{"formula": "hexagonal GaP", "case": "-0.8% uniaxial strain parallel to [0001]", "observed": "GaP (P63mc): band gap 2.19 eV (nanostructure, film, 10 K, photoluminescence excitation)", "xc": "LDA", "calculated minimum direct band gap [eV]": 1.144}
{"formula": "Li₂O₆OsV", "sg": "R3, #146", "xc": "MACE-MPA-0 (machine-learned potential)", "wavenumber of the lowest-lying optical phonon at the Brillouin zone centre (negative if imaginary) [1/cm]": 128.2}
{"formula": "GeS₃SeSi", "sg": "P1, #1", "xc": "PBE", "volume per atom [Å^3/atom]": 25.2}
{"formula": "AlGa₅In₂N₈", "sg": "P3m1, #156", "case": "+0.8% (0001) biaxial strain", "xc": "PBE", "out-of-plane strain normal to (0001) [%]": -0.408}
{"formula": "antifluorite Br₆K₂Re", "xc": "PBE0@PBE", "remark": "not the ground state", "magnetic moment [μB per atom]": 0.33}
{"formula": "Si₄Ta₃Zr", "sg": "Pmm2, #25", "xc": "PET-OMat-S (machine-learned potential)", "remark": "without LO-TO splitting", "highest-frequency Γ mode without LO–TO splitting [1/cm]": 393}
{"formula": "CNb", "sg": "P6̄m2, #187", "case": "in the unit cell of WC", "xc": "PBEsol", "electronic density of states near the Fermi level (within about 0.2 eV) [states/eV per atom]": 0.675, "average vF [10⁵ m/s]": 4.350}
{"formula": "Ag₄CuInSn₂", "sg": "Pm, #6", "xc": "PET-OMat-S (machine-learned potential)", "wavenumber of the lowest-lying optical phonon at the Brillouin zone centre (negative if imaginary) [1/cm]": 34.42}